Computed values

Hf2ScKO6 (Amm2, No. 38) by GGA-PBE (remark: doubtful: it includes the strain energy of another functional's geometry) → formation energy -3.05 eV per atom
orthorhombic NiTiSi, +3% biaxial strain in the (001) plane by CHGNet 0.3.0 (machine-learned potential) → energy relative to the unstrained cell 5.819 meV/atom, mean in-plane stress, positive in tension 2.635 GPa
cubic boron antimonide by PBE0 → computed band gap 1.94 eV
hafnium nitride (HfN) (P6_3/mmc, No. 194), started as P63/mmc by r²SCAN (remark: doubtful) → mean Fermi velocity 5.032 10⁵ m/s
Al2Co2Ti (I4/mmm, No. 139), +2% biaxial strain in the (001) plane, other dimensions held by GGA-PBE → mean distance to the nearest neighbour 2.561 Å, shortest distance from Co to its first shell of neighbours 2.451 Å, longest distance from Co to its first shell of neighbours 2.930 Å
V2Nd2O7 (Fd-3m, No. 227), +3% biaxial strain in the (001) plane by GGA-PBEsol → density 6.259 g/cm³, mean distance to the nearest neighbour 2.022 Å, shortest distance from Nd to its first shell of neighbours 2.213 Å, longest distance from Nd to its first shell of neighbours 2.213 Å, strain normal to the (001) plane -2.571 %
Sr4IBr7 (Cm) by GGA-PBEsol → electron effective mass 0.33 electron masses
RbNiGe3O8 (C2) by PBE+U → computed gap between filled and empty bands at the mesh's k-points, which can be wider than the band gap (0 if under 0.1 eV) 2.14 eV
ordered Hf0.75Zr0.25O2 (Pmm2, No. 25), +1% uniaxial strain along [001] by DFT-LDA → computed smallest direct gap 4.462 eV
hafnium silicate (HfSiO4) (F-43m, No. 216), on the lattice of GeSiO4 by GGA-PBE (remark: doubtful) → computed smallest direct gap 4.994 eV
Si3CGe2 (P3m1, No. 156), -1.5% biaxial strain in the (10-10) plane by rSCAN → density of states within about 0.2 eV of the Fermi level 0.104 states/eV per atom
GaYN2 (R-3m, No. 166) by optB88-vdW → electron effective mass 0.18 electron masses
WTl2Cl6 (Fm-3m, No. 225) by GGA-PBEsol → bulk modulus 23 GPa
1T-niobium ditelluride (P-3m1, No. 164), +3% biaxial strain in the (0001) plane, other dimensions held by SCAN → density of states within about 0.2 eV of the Fermi level 0.648 states/eV per atom, mean Fermi velocity 4.443 10⁵ m/s
epsilon-tantalum nitride (P-62m, No. 189), -3% biaxial strain in the (0001) plane by AM05 → volume 10.7 Å³ per atom; vs measured: unstrained TaN (P-62m): volume = 11.34 Å³/atom (diffraction)
L12 Rh3Nb by r²SCAN → density of states within about 0.2 eV of the Fermi level 0.526 states/eV per atom, mean Fermi velocity 5.549 10⁵ m/s, shear modulus (Hill average) 157.9 GPa, Young's modulus (Hill average) 397.3 GPa, elastic constant C11 430.4 GPa, elastic constant C12 195.7 GPa
CoMnV2P2 (R3m, No. 160) by GGA-PBE → lowest optical phonon at the zone centre (negative if imaginary) 172.4 cm⁻¹
CaFeO2 (P4/mmm), on the lattice of CaCuO2 by CHGNet 0.3.0 (machine-learned potential) → shear modulus (Hill average) 43.51 GPa, Young's modulus (Hill average) 118.2 GPa, elastic constant C11 311.2 GPa, elastic constant C12 177.8 GPa, elastic constant C13 75.67 GPa, elastic constant C33 135.0 GPa
MoSnTe4 (P3m1, No. 156) by DFT-LDA → density of states within about 0.2 eV of the Fermi level 0.658 states/eV per atom
Sn4Ag6CdLi5 (Fmm2, No. 42) by GGA-PBE → density of states within about 0.4 eV of the Fermi level 0.278 states/eV per atom
Zn5SSe3Te (Imm2), -1.5% biaxial strain in the (001) plane by DFT-LDA → computed smallest direct gap 1.084 eV
PbBi6S10 (R-3m) by PBE+D3(BJ) → hole mass (harmonic mean over directions) 0.354 m_e
Pb2TiCrO6 (P4/mmm) by WC → magnetic moment 0.20 μB per atom
La3YO6 (P3m1) by GGA-PBE (remark: doubtful) → electron effective mass 1.62 electron masses